HfMnGe (space group P-62m) was studied in DFT-PBEsol, where its lattice parameter along the a axis equals 6.536 Å, its length of lattice vector c equals 3.767 Å, its crystallographic density D<sub>x</sub> equals 10.94 g cm⁻³, its mean nearest-neighbour distance equals 2.560 Å and its closest atom–atom distance equals 2.450 Å. Experiment gives it a = 6.699, c = 3.803 Å.
Ag2As2S3TeSe2 (space group Cm) was studied in PBE+rVV10L (remark: doubtful: it includes the strain energy of another functional's geometry), where its alloy formation enthalpy from the Cm parent compounds Ag<sub>2</sub>As<sub>2</sub>S<sub>3</sub>Te<sub>3</sub> and Ag<sub>2</sub>As<sub>2</sub>S<sub>3</sub>Se<sub>3</sub> equals 4.919 meV/atom.